Computed values

NaMg2AlTe4 (space group I-42m) (at 1.5 GPa) was studied in DD-RSH-CAM, where its computed lowest direct band-gap energy E_dir equals 3.456 eV.
orthorhombic Nb₄Pt (space group Fmmm) was studied in BEEF-vdW, where its volume equals 18 A^3/atom.
orthorhombic Pb₂SnSe₂Te (space group Immm) was studied in DFT (LDA), where its computed band-gap energy equals 0.0 eV.
orthorhombic TiAgZnGa (space group Pmmm) was studied in PET-OMat-S (machine-learned potential), where its B_0 equals 100 GPa.
Within DFT-PBEsol, tetragonal Mo₃IrPt₂ (space group P4/mmm) is found to have a ΔE_f of -0.3 eV/atom.
orthorhombic SiC (space group Imm2) (at p = 15 GPa) was studied in DFT-PBEsol, where its volume equals 10 A^3/atom. Experiment gives SiC (24-layer polytype, R3m) at ambient pressure a volume of 10.37 Å³/atom (diffraction).
cubic Nb₃Sn was studied in DFT-PBEsol, where its ΔE_f equals -0.2 eV/atom. As measured, NbSn0.3333 (alloy, Pm-3n) has a formation enthalpy of -21.59 kJ/mol (298 K, Knudsen effusion mass spectrometry at high temperature).
Within DFT (r2SCAN), tetragonal Mg₂SnGeP₄ (space group I4̄) is found to have a computed lowest direct band-gap energy E_dir of 1.902 eV.
Within PBEsol+D3(BJ), trigonal HgSnSe (space group P3m1) (remark: doubtful: it includes the strain energy of another functional's geometry) is found to have a ΔE_f of -0.2 eV/atom.
Within SevenNet-l3i5+D3(BJ) (machine-learned potential), trigonal Sn₄TiS₄Se₆ (space group P3m1) (+1.5% (0001) biaxial strain) is found to have a lowest zone-center optical phonon frequency (negative if imaginary) of 13.80 cm^-1.
Within hybrid DFT (HSE06), tetragonal PtCu₂Zn₃ (space group P4/mmm) is found to have a computed band-gap energy of 0.0 eV.
rhombohedral Mg₂CdZnO₄ (space group R3m) was studied in DFT-PBEsol, where its volume equals 10 A^3/atom.
trigonal TaNb₃C₂Sb₂ (space group P3m1) was studied in DFT-PBEsol, where its electronic DOS in a window of about ±0.2 eV centered on the Fermi energy equals 0.543 states/eV per atom, its arithmetic mean of the Voigt and Reuss shear moduli equals 85.20 GPa, its Hill-averaged Young's modulus equals 222.6 GPa, its C11 equals 272.9 GPa, its C12 equals 124.7 GPa and its C13 equals 161.8 GPa.
Within DFT-PBEsol, SrTa2O6 (space group P4/mmm) is found to have a computed band-gap energy of 2.1 eV. Experiment gives SrTa2O6 (orthorhombic, Pnma) a band gap of 4.4 eV.
trigonal CsRbBr₂ (space group P3̄m1) (m/n superlattice, m = 2, n = 2) was studied in DFT-PBEsol, where its low-frequency dielectric constant equals 5.
rhombohedral VFeO₃ (space group R3) was studied in DFT (r2SCAN) (remark: doubtful), where its ΔE_f equals -2.2 eV/atom.
Within PBEsol on HSE06 bands + SOC, LiNbPtHg (space group F-43m) is found to have a directionally averaged electron mobility at 300 K of 22.40 cm² V⁻¹ s⁻¹ and a hole mobility μ_h at 300 K (averaged over directions) of 242.3 cm² V⁻¹ s⁻¹.
Ti2Co3Al (space group P4/mmm) was studied in PET-OMat-S (machine-learned potential), where its ΔE_f equals -0.5 eV/atom.
Within MACE-MPA-0 (machine-learned potential), cubic MnFeNiGa (space group F4̄3m) (at p = 2.5 GPa) is found to have a volume of 12 A^3/atom.
Within DFT (LDA), trigonal Te (space group P3₁21) (under +3% shear between [0001] and [11̄00]) (remark: doubtful: it relaxed to a cell whose proportions differ from the given one's by over 8%; without LO-TO splitting) is found to have a highest phonon wavenumber at q = 0 (without LO–TO splitting) of 128 cm^-1. As measured, unstrained Te (P3221) has a highest zone-centre phonon of 141 cm⁻¹ (Raman at room temperature).
Within HISS, monoclinic InGaY₄As₆ (space group Cm) is found to have a computed band-gap energy of 0.2 eV.
Within vdW-DF, BaSr3Mg2As4 (space group Cm) is found to have a ΔE_f of -1.2 eV/atom.
tetragonal V₄CuRe₃As₄ (space group I4mm) was studied in DFT-PBEsol, where its electronic DOS in a window of about ±0.4 eV centered on the Fermi energy equals 0.622 states/eV per atom and its largest normal-mode wavenumber at the simulation cell's Brillouin-zone center equals 350.7 cm^-1.
Within PET-OMat-S (machine-learned potential), monoclinic La₂AgAuIn₂Ga₄ (space group C2) (-1.6% (001) biaxial strain) (remark: without LO-TO splitting) is found to have a highest phonon wavenumber at q = 0 (without LO–TO splitting) of 226 cm^-1.